Task: estimate the r2SCAN result for orthorhombic Sc2MoN4 (scandium molybdenum nitride) (space group Pnma, #62).
Answer: magnetic moment per atom 0.00 Bohr magnetons per atom

Q: What does r2SCAN give for BeH(BH4) (space group I-4)?
A: The V/N is 9.6 Å³/atom.

Q: What does r2SCAN give for cubic Ba2Ga4Ge13 (barium gallium germanide) (space group Fd-3m, #227) (spin-unpolarized)?
A: The shear modulus μ is 47.6 GPa and the Young's modulus is 113 GPa.

Task: estimate the r2SCAN result for LaFeSiH (space group Pnma).
Answer: largest atom-resolved magnetic moment 2.22 μB, magnetic polarization J 0.00 T and energy of the lowest non-ferromagnetic order relative to the ferromagnetic state -117 meV per magnetic atom

Q: What does HSE06 give for orthorhombic BaLaCu2O4 (barium lanthanum copper oxide) (space group Pmma, #51)?
A: The formation energy per atom is -1.93 eV/atom.

Task: estimate the PBEsol+DMFT at 600 K with J = 1 eV and a fixed double counting, paramagnetic result for L12 Fe3Pd (space group Pm-3m) (j: 1.0, double counting: fixed, bands: pbesol, kelvin: 600).
Answer: paramagnetic DMFT band gap 0.0 eV, largest dynamically screened local magnetic moment along a single axis in the paramagnetic phase (DMFT) 2.61 μB and largest single-axis instantaneous local moment from dynamical mean-field theory 2.83 μB

Q: What does r²SCAN+rVV10 give for InSbO3 (space group P21/c)?
A: The V/N is 14.1 Å³/atom.

Q: What does r²SCAN+U give for monoclinic Fe4W2O9 (iron tungsten oxide) (space group C2/c, #15)?
A: The magnetic moment per atom is 0.00 Bohr magnetons per atom.

Task: estimate the r²SCAN+U+rVV10 result for orthorhombic FeBr2 (iron bromide) (space group Pnma, #62).
Answer: largest atom-resolved magnetic moment 3.62 μB, magnetic polarization J 0.00 T and energy of the lowest non-ferromagnetic order relative to the ferromagnetic state -20.7 meV per magnetic atom
In the lab, FeBr2 (P-3m1) shows an ordered moment of 4.2 μB (for Fe, 4.2 K) and a saturation moment per atom of 1.416 μB (in a saturating field, 4.2 K, magnetization above the metamagnetic transition at 3.15 T).

Task: estimate the r²SCAN+rVV10 result for the (010) surface of CsCuTe3 (space group C2/c).
Answer: E_surf 0.23 J m-2

Task: estimate the r²SCAN+U result for tetragonal Mg4CoFe10O20 (magnesium cobalt iron oxide) (space group I4_1/a, #88).
Answer: formation energy per atom -1.97 eV/atom

Task: estimate the r2SCAN result for monoclinic Ge2ON2 (space group C2/m, #12).
Answer: formation energy per atom -0.55 eV/atom

Task: estimate the HSE06 result for Ra4AcThMo2O12 (space group P2/m).
Answer: calculated band-gap energy 1.39 eV

Q: What does r²SCAN+U give for NiTiMoO6 (space group Pbcn)?
A: The largest atom-resolved magnetic moment is 1.69 μB, the magnetic polarization J is 0.00 T and the energy of the lowest non-ferromagnetic order relative to the ferromagnetic state is -5 meV per magnetic atom.

Task: estimate the r2SCAN result for ScTh2PN2S (space group R3m).
Answer: V/N 19.6 Å³/atom

Q: What does r²SCAN+rVV10, harmonic give for Fr5InTe4 (space group I222)?
A: The lowest Γ-point optical phonon frequency (r2SCAN, negative if imaginary) is 25 cm-1, the max. phonon frequency at q = 0 (r2SCAN, without NAC) is 157 cm-1, the lowest r2SCAN vibrational frequency among modes that double the unit cell (negative for an imaginary mode) is -8 cm-1, the r2SCAN most negative phonon frequency (0 if no imaginary modes) is -8 cm-1 and the highest phonon frequency calculated with r2SCAN is 166 cm-1.

Task: estimate the r²SCAN+U+rVV10 result for monoclinic Ti2O3 (titanium oxide) (space group C2/c, #15).
Answer: mass per unit volume 4.49 g/cm^3
When Ti2O3 (corundum, R-3c) is measured, the density is 4486 kg/m³ (calculated density).

Task: estimate the r2SCAN result for the (110) surface plane of cubic Fe4CoRh3 intermetallic (space group Im-3m, #229).
Answer: E_surf 2.16 J m-2

Q: What does r2SCAN give for orthorhombic YCoRu intermetallic (space group Imma, #74)?
A: The magnetic moment per atom is 0.00 Bohr magnetons per atom.

Q: What does B3LYP give for baddeleyite-type TaON?
A: The magnetic moment per atom is 0.00 Bohr magnetons per atom.

Task: estimate the r2SCAN result for the (001) surface plane of orthorhombic ZrNbSi (zirconium niobium silicide) (space group Pnma, #62).
Answer: work function 3.84 eV

Task: estimate the r²SCAN+DMFT at 600 K with a fixed double counting, paramagnetic result for Fe7As17 (space group C2/m) (double counting: fixed, bands: r2scan, kelvin: 600).
Answer: paramagnetic DMFT band gap 0.0 eV, largest dynamically screened local magnetic moment along a single axis in the paramagnetic phase (DMFT) 0.59 μB and largest single-axis instantaneous local moment from dynamical mean-field theory 1.71 μB

Q: What does r²SCAN+rVV10 give for trigonal CoSb2Te5 (space group P3, #143)?
A: The formation energy per atom is -0.08 eV/atom.

Q: What does r2SCAN give for tetragonal GeIr2O6 (space group P4_2/mnm, #136)?
A: The mass per unit volume is 9.96 g/cm^3, the signed distance to the hull of all other phases (positive above) is 53 meV/atom and the atomisation energy per atom is 5.09 eV/atom.

Q: What does r2SCAN give for trigonal PtAgC (platinum silver carbide) (space group P-3m1, #164)?
A: The V/N is 12.8 Å³/atom.

Task: estimate the r²SCAN+rVV10 result for RuVO5 (space group P4/nmm).
Answer: largest atom-resolved magnetic moment 0.31 μB, magnetic polarization J 0.10 T, magnitude of the spin polarization at the Fermi level 59 % and energy of the lowest non-ferromagnetic order relative to the ferromagnetic state 7 meV per magnetic atom

Task: estimate the r2SCAN result for triclinic YFeInGaN4 (space group P1, #1).
Answer: largest atom-resolved magnetic moment 3.42 μB, magnetic polarization J 0.00 T, magnitude of the spin polarization at the Fermi level 0.00 % and energy of the lowest non-ferromagnetic order relative to the ferromagnetic state -442 meV per magnetic atom

Q: What does r²SCAN+rVV10 give for orthorhombic RhVS4 (rhodium vanadium sulfide) (space group Pca2_1, #29)?
A: The V/N is 16.5 Å³/atom.

Task: estimate the r²SCAN+U result for monoclinic FeCrTi2Si2O10 (space group C2, #5).
Answer: magnetic moment per atom 0.00 Bohr magnetons per atom

Q: What does r2SCAN give for monoclinic Y3Ni6N (yttrium nickel nitride) (space group P2_1/m, #11) (remark: the magnetic order is undecided)?
A: The magnetic moment per atom is 0.02 Bohr magnetons per atom.

Q: What does r2SCAN give for ReCoCu2AuGe (space group Cm)?
A: The mass per unit volume is 12.87 g/cm^3, the signed distance to the hull of all other phases (positive above) is 78 meV/atom, the atomisation energy per atom is 4.54 eV/atom and the N(EF) is 0.38 per eV per atom.

Task: estimate the r²SCAN+rVV10 result for monoclinic NiN2O2F4 (space group C2/m, #12).
Answer: mass per unit volume 3.16 g/cm^3 and atomisation energy per atom 3.73 eV/atom